Calculated properties

formula & symmetry & case & method & result & lab value \\
\hline
Na3As-type Li$_{3}$P & - & - & PBE+D3 & hole effective mass (harmonic mean over directions) 0.675 mₑ & - \\
Li & Im-3m, No. 229 & +1.6% (001) biaxial strain, out-of-plane dimension fixed & r2SCAN meta-GGA & basal-plane ρλ 9.868 10⁻¹⁶ Ω m²; c-axis resistivity–mean free path product 9.857 10⁻¹⁶ Ω m²; strain-induced change in total energy 0.787 meV atom⁻¹; average in-plane stress (tensile positive) 0.380 GPa & - \\
LiCoTe2 & R-3m & - & DFT (PBEsol) & lowest ω$_{opt}$(Γ) (< 0 if imaginary) 108.3 cm^-1 & - \\
NaGe$_{3}$ & Pm-3m, No. 221 & - & DFT (PBEsol) & lowest ω$_{opt}$(Γ) (< 0 if imaginary) -63.87 cm^-1 & - \\
CSi7 & R3m & - & PET-OMAD-S (machine-learned potential) & average volume per atom 17.4 Å³ per atom & - \\
AlYO$_{3}$ & P3m1, No. 156 & - & DFT (PBE) & average volume per atom 12.7 Å³ per atom & AlYO3 (P63/mmc): volume 12.34 Å³/atom (diffraction) \\
TiTa$_{2}$NbN$_{4}$ & I-4m2, No. 119 & - & DFT (PBEsol) & N(E) within ~0.2 eV of E$_{F}$ 0.443 states/eV per atom & - \\
CaMg$_{2}$Sb$_{2}$ & P-3m1, No. 164 & - & PBEsol+D3 & electron effective mass 0.30 mₑ & - \\
TiNbCN & I41md & - & PET-OMat-S (machine-learned potential) & Hill shear modulus 164.6 GPa; aggregate Young's modulus Y (VRH) 410.3 GPa; single-crystal elastic constant C11 575.5 GPa; single-crystal elastic constant C12 133.7 GPa; single-crystal elastic constant C13 133.8 GPa; single-crystal elastic constant C33 479.6 GPa & TiNbCN (alloy, Fm-3m): Young's modulus 460 GPa (sound velocity) \\
SrAg$_{2}$Ge$_{2}$ & I4/mmm, No. 139 & - & DFT-LDA & ΔH$_{f}$ -0.41 eV/atom & - \\
TiSb$_{2}$ & I4/mcm, No. 140 & - & DFT-LDA & average volume per atom 20.6 Å³ per atom & volume 21.42 Å³/atom (293 K, diffraction) \\
T2-MgAl$_{2}$C$_{2}$ & - & [11-20] axis strained by +2%, remaining dimensions unchanged & DFT (PBEsol) & calculated minimum direct band gap 2.752 eV & - \\
rock salt ZrN & Fm-3m, No. 225 & - & DFT (PBE) & N(E) within ~0.2 eV of E$_{F}$ 0.323 states/eV per atom; mean Fermi speed 10.45 10⁵ m/s & - \\
CuAu-ordered Ga$_{2}$PAs & - & - & GW (G0W0 from PBE) & calculated minimum direct band gap 1.658 eV & GaP0.5As0.5 (alloy, F-43m): smallest direct gap 2.04 eV (polycrystal, 1e+17 carriers per cm³, 300 K, electroreflectance) \\
YScIn2N4 & R3m & - & DFT (PBEsol) & bulk modulus B$_{0}$ 183 GPa & - \\
ZrRuNiSi$_{2}$ & I-4m2, No. 119 & - & LAK & N(E) within ~0.2 eV of E$_{F}$ 0.411 states/eV per atom & - \\